Calculated properties

DFT-PBE gives V6PtSi (Pm-3) (biaxial ε∥ = -2.25%, (001) plane) a lowest zone-center optical phonon frequency (negative if imaginary) of 67.07 1/cm.
PET-OMat-S (machine-learned potential) gives BTaC2 (P3m1) a lowest zone-center optical phonon frequency (negative if imaginary) of -330.4 1/cm.
DFT-r2SCAN predicts that Cs4CdNi3F12 (R-3m) (biaxial ε∥ = +3.6%, (0001) plane) (remark: doubtful) has an effective mass of electrons of 6.51 mₑ.
DFT-PBEsol predicts that 4H-SiC (biaxial ε∥ = +0.75%, (0001) plane) has a calculated minimum direct band gap of 3.253 eV. As measured, unstrained SiC (cubic, F-43m) has a smallest direct gap of 6.0 eV (300 K).
DFT (LDA) predicts that Hf2Ta3C5 (R-3m) (+2% biaxial strain in the (0001) plane, other dimensions held) has a density of electronic states g(E) within roughly 0.2 eV on either side of the Fermi level of 0.284 states/eV per atom.
PET-OMat-S (machine-learned potential) predicts that CrZrF6 (Fm-3m) has a mean atomic volume of 17.9 Å3/atom.
DFT-r2SCAN predicts that ScAu2FeO4 (C2/m) (biaxial ε∥ = -0.5%, (001) plane) has an a of 5.455 Å, a length of lattice vector b of 3.127 Å, a unit cell dimension c of 12.25 Å, a theoretical density of 8.879 g/cm3, an average nearest-neighbor distance ⟨dNN⟩ of 2.055 Å and a smallest first-neighbour distance of iron of 2.055 Å.
rVV10 predicts that GaB3N2Sb2 (Pmm2) (remark: doubtful) has a length of lattice vector b of 6.304 Å.
DFT-r2SCAN predicts that ordered Al0.25In0.5Ga0.25As (P-42m) ([001] axis strained uniaxially by +0.8%) has a mean atomic volume of 25.6 Å3/atom.
GFN1-xTB (tight binding) predicts that Si6CGe5 (P3m1) has a density of electronic states g(E) within roughly 0.4 eV on either side of the Fermi level of 0.095 states/eV per atom.
DFT-PBE predicts that LiFePO4 (I-4) (magnetic ordering: ferromagnetic) has a ΔHf of -1.84 eV atom⁻¹. Experimentally, LiFePO4 (Pnma) has a formation enthalpy of -1616 kJ/mol (high-temperature drop calorimetry).
DFT-PBEsol gives TiVO4 (Cmmm) an a of 6.440 Å, a length of lattice vector b of 6.501 Å, a unit cell dimension c of 2.875 Å, a theoretical density of 4.492 g/cm3, an average nearest-neighbor distance ⟨dNN⟩ of 1.919 Å and a smallest first-neighbour distance of vanadium of 1.909 Å.
DFT-PBE gives Re2Ag (Cmmm) a ΔHf of 0.64 eV atom⁻¹.
rev-vdW-DF2 predicts that TiTaNb4N6 (P3m1) (shear strain of +4.5% between the [0001] and [1-100] directions) has a calculated band gap of 0.00 eV.
MACE-MPA-0 (machine-learned potential) predicts that Tl2CdSe2O6 (R-3m) has a compression modulus of 49 GPa.
LAK predicts that Sn4PbSi3 (Pmm2) (remark: doubtful) has a density of electronic states g(E) within roughly 0.2 eV on either side of the Fermi level of 0.046 states/eV per atom.